Computed values

Ca2Mn3O8 (C2/m)
functional: PET-OMat-S+D3(BJ) (machine-learned potential)
remark: not the ground state
atomic volume: 11.8 Å³/atom
measured: volume = 11.53 Å³/atom (diffraction)

OsNi3B4 (Pm)
functional: PBE
atomic volume: 8.6 Å³/atom

Hf4C3N (Pm-3m)
functional: LDA
atomic volume: 11.8 Å³/atom

clinopyroxene magnesium metagermanate
functional: rigid-ion Morse (force field)
atomic volume: 11.6 Å³/atom
measured: volume = 10.88 Å³/atom (293 K, diffraction)

SiSe2 (silicon diselenide) (Ibam)
functional: PBE+D3(BJ)
atomic volume: 26.8 Å³/atom
measured: volume = 28.25 Å³/atom (diffraction)

Al3Sb2As (I-4m2)
functional: PBE
atomic volume: 27.9 Å³/atom

InGaP2 (P3m1)
functional: PBEsol
atomic volume: 22.6 Å³/atom

TaMo (Cmmm)
functional: PBEsol
atomic volume: 16.4 Å³/atom

K3NaTeSeO6 (P3)
functional: WC
atomic volume: 17.7 Å³/atom

La2Ni2In (P4/mbm)
functional: PBEsol
atomic volume: 21.6 Å³/atom

TiVCo2Si2 (Pmn2_1)
functional: PBE
atomic volume: 12.5 Å³/atom

FeSi-type ruthenium monosilicide
functional: SevenNet-0 (machine-learned potential)
atomic volume: 13.0 Å³/atom

Li2Pd7Pt5Cd2 (I-42m)
functional: PET-OMat-S (machine-learned potential)
atomic volume: 15.5 Å³/atom

PbCdS2 (R-3m)
functional: PET-MAD-S 1.6 (machine-learned potential)
atomic volume: 23.3 Å³/atom

Hf5NbC6 (C2/m)
functional: PET-MAD-S 1.6 (machine-learned potential)
atomic volume: 12.2 Å³/atom

Rb2Cu2Cl3Br3 (Cm)
functional: PBEsol
atomic volume: 25.7 Å³/atom

Mg2SeS (Cm)
functional: PET-MAD-S 1.6 (machine-learned potential)
atomic volume: 24.5 Å³/atom

TiMn2Sn (Ama2)
functional: PBEsol
atomic volume: 14.5 Å³/atom

ZnPb (P4/mmm)
functional: MACE-MPA-0 (machine-learned potential)
remark: doubtful
atomic volume: 24.4 Å³/atom

BiScO3 (R3c)
functional: PBE
atomic volume: 14.1 Å³/atom
measured: BiScO3 (C2): volume = 13.73 Å³/atom (diffraction)

fergusonite YNbO4 (C2/c)
functional: PBEsol
atomic volume: 12.1 Å³/atom
measured: volume = 12.36 Å³/atom (diffraction)

Sr4In2PN (Amm2)
functional: PET-OMat-S (machine-learned potential)
atomic volume: 30.7 Å³/atom

Al4GeO8 (C2/m)
functional: MACE-MPA-0 (machine-learned potential)
atomic volume: 10.2 Å³/atom

KBiS2 (potassium bismuth sulfide) (R-3m)
functional: PET-OMAD-S (machine-learned potential)
atomic volume: 26.6 Å³/atom
measured: volume = 27.18 Å³/atom (293 K, diffraction)

BaSrHfZrO6 (F-43m)
functional: PBE
atomic volume: 14.7 Å³/atom

Cd4SeS3 (P-43m)
functional: Stillinger-Weber (force field)
atomic volume: 25.5 Å³/atom

Mg3ZnO4 (Pm)
functional: MACE-MPA-0 (machine-learned potential)
atomic volume: 12.2 Å³/atom

AlGa3P2As2 (R3m)
functional: PET-OMat-S (machine-learned potential)
atomic volume: 22.3 Å³/atom

CaAs2O6 (P-31m)
functional: r²SCAN
atomic volume: 11.5 Å³/atom

A15 Nb3Ga (Pm-3n)
functional: PBE
atomic volume: 17.3 Å³/atom
measured: volume = 17.21 Å³/atom (diffraction)

wurtzite silicon carbide
functional: WC
atomic volume: 10.5 Å³/atom
measured: volume = 10.34 Å³/atom (diffraction)

RuCo5Ni (Cm)
functional: SevenNet-l3i5 (machine-learned potential)
atomic volume: 11.1 Å³/atom